Within r2SCAN+D3(BJ), a neutral Se vacancy (site 2 of 3) in Hf2VS3Se3 in P1 (36-atom cell, from the pure elements) (remark: doubtful: it includes the strain energy of another functional's geometry) is found to have a defect formation enthalpy ΔH$_f$ of 0.6 eV.
The (101) surface of HfTa4Si3 in I4/mcm (6.8 Å film) was studied in HSE06 hybrid DFT, where its E$_{vac}$ − E$_F$ equals 4.0 eV.
Within DFT (PBEsol), Mg substituting for Cu (site 1 of 2) in BaCu3O4 in Cmmm (1 in 12) is found to have an a-axis lattice constant of 5.512 Å, a b of 10.94 Å, a length of lattice vector c of 3.911 Å, a doped-site bond distance d$_{avg}$, averaged over the 4 nearest neighbours of 1.963 Å and a relative change in volume per atom of 0.190 %.
Within MACE-MPA-0 (machine-learned potential), Zr3CoBi in P21/m is found to have a B$_0$ of 79 GPa.
The Ta$_{Sc}$ defect in Rh$_9$Sc$_2$W in P4/mmm, tetragonal (1 out of 8) was studied in DFT (PBEsol), where its density of electronic states g(E) within roughly 0.4 eV on either side of the Fermi level equals 0.847 states/eV per atom.
A (110) film of Ta4WMo (about 9 Å thick, with Fe for the outermost W) was studied in rev-vdW-DF2, where its density of electronic states g(E) within roughly 0.2 eV on either side of the Fermi level equals 0.924 states/eV per atom.
AlNbNiRu (110) in F-43m, cubic (t$_{film}$ = 4.3 Å) was studied in r2SCAN meta-GGA, where its surface energy equals 2.1 J/m².
The neutral Se$_{Pb}$ defect in ordered PbSe$_{0.5}$Te$_{0.5}$ in I4$_1$/amd, tetragonal (32-atom cell, μ$_i$ = μ$_i$(pure element)) was studied in optB86b-vdW (remark: doubtful: it includes the strain energy of another functional's geometry), where its defect formation enthalpy ΔH$_f$ equals 2.0 eV.
CMo$_2$Si (11-20) in P-6m2, hexagonal (t$_{film}$ = 8.9 Å) was studied in MS-B86bl, where its density of electronic states g(E) within roughly 0.2 eV on either side of the Fermi level equals 0.504 states/eV per atom.
A sheet of SnSSe in P2/m (2 layers) was studied in HSE06+D3, where its ionisation energy equals 6.7 eV.
Within DFT (PBEsol), Y5Te in P4/mmm is found to have a volume of 29 Å³ per atom.
Within PET-OMat-S (machine-learned potential), the (110) surface of MnFe4Al3 in P4/mmm (7.9 Å film) is found to have a surface energy of 2.1 J/m².
Within HSE06 hybrid DFT, the Pt$_{Mg}$ defect (site 1 of 2) in Mg$_3$O$_8$V$_2$ in Cmce, orthorhombic (1 out of 6) is found to have a calculated widest band gap in the vicinity of the Fermi level of 1.830 eV and a calculated energy separation between the highest filled and lowest empty states of 1.066 eV. As measured, undoped Mg3O8V2 (Cmce) has an optical gap of 3.85 eV (fundamental absorption boundary, optical absorption).
Within BLYP, Co$_2$Pt (100) in C2/m, monoclinic (t$_{film}$ = 15.4 Å) (remark: doubtful: it includes the strain energy of another functional's geometry) is found to have a surface energy of 1.3 J/m².
Al$_3$Fe (001) in P4$_2$/mnm, tetragonal (t$_{film}$ = 15.7 Å) was studied in WC (remark: doubtful: it includes the strain energy of another functional's geometry), where its surface energy equals 2.3 J/m².
The (0001) surface of Ba3RuN3 in P63/m (10.9 Å film) was studied in DFT-LDA, where its EA equals 1.5 eV.
A neutral Sc vacancy in Sc2ZrAlC in P4/mmm (30-atom cell) was studied in DFT (PBEsol), where its density of electronic states g(E) within roughly 0.4 eV on either side of the Fermi level equals 0.413 states/eV per atom.
The (11-20) surface of Ir3Co in P-6m2 (8.1 Å film) was studied in HSE06 hybrid DFT (remark: doubtful), where its E$_{vac}$ − E$_F$ equals 4.7 eV.
Within r2SCAN meta-GGA, the (100) surface of La3B2N4 in Immm (7.2 Å film) is found to have a density of electronic states g(E) within roughly 0.2 eV on either side of the Fermi level of 0.328 states/eV per atom.
The P$_{As}$ defect (next to 2 Hf and 4 La) in As$_5$HfLa$_4$ in I4, tetragonal (1 out of 15) was studied in DFT (PBEsol), where its ΔE$_{sub}$ equals -0.1 eV.
AgSbSe$_3$ (100) in C2/m, monoclinic (t$_{film}$ = 20.4 Å) was studied in r2SCAN meta-GGA, where its calculated bandgap equals 0.0 eV.
Within PET-MAD-S 1.6+D3(BJ) (machine-learned potential), ordered In$_{0.5}$Al$_{0.5}$Sb$_{0.5}$As$_{0.5}$ in P3m1, trigonal is found to have an enthalpy of formation of -0.3 eV per atom.
Within r2SCAN meta-GGA, N$_4$Ta$_3$Ti$_4$V in I4mm, tetragonal is found to have a density of electronic states g(E) within roughly 0.4 eV on either side of the Fermi level of 0.539 states/eV per atom.
The N$_{C}$ defect (site 3 of 3) in C$_5$Hf$_4$Nb in R-3m, rhombohedral (1 out of 20) was studied in HSE06 hybrid DFT (remark: doubtful: it includes the strain energy of another functional's geometry), where its ΔE$_{sub}$ equals -1.3 eV.
Co$_4$Pd (11-20) in R-3m, rhombohedral (t$_{film}$ = 5.1 Å) was studied in HSEsol, where its calculated bandgap equals 0.0 eV.
CuGa$_2$Sc$_2$ in C2/m, monoclinic was studied in PET-OMat-S (machine-learned potential), where its enthalpy of formation equals -0.5 eV per atom.
The neutral V$_{Y}$ defect in Sc$_7$Y in Fm-3m, cubic (32-atom host supercell, Y-rich regime) was studied in r2SCAN meta-GGA, where its defect formation enthalpy ΔH$_f$ equals 2.1 eV.
Within DFT-LDA, MgNi$_2$Pd$_2$Pt$_4$ in Imm2, orthorhombic (remark: doubtful: it includes the strain energy of another functional's geometry) is found to have a mixing enthalpy with respect to I4/mmm MgPt$_4$Pd$_4$ and I4/mmm MgPt$_4$Ni$_4$ of 20.80 meV atom⁻¹.
Within MGGAC, BeP$_2$ (001) in P4$_1$2$_1$2, tetragonal (t$_{film}$ = 4.2 Å) is found to have an EA of 3.9 eV.
Within r2SCAN+D3(BJ), the neutral V$_{Sb}$ defect in ordered CsLi$_2$As$_{0.5}$Sb$_{0.5}$ in Pmm2, orthorhombic (32-atom simulation cell) is found to have a total spin magnetic moment of the cell of 0.993 μB and a largest local magnetic moment (spin contribution) of 0.017 μB.
Within HSE12, LiAlSe2 in P-4m2 is found to have a calculated bandgap of 3.6 eV. Experimentally, LiAlSe2 (Pna21) has a band gap of 3.6 eV (powder, optical band gap).
The Mg$_{Bi}$ defect in BiNi$_2$Sc$_4$Zr in Fmmm, orthorhombic (1 out of 4) was studied in PET-OMat-S (machine-learned potential), where its ΔE$_{sub}$ equals 1.9 eV.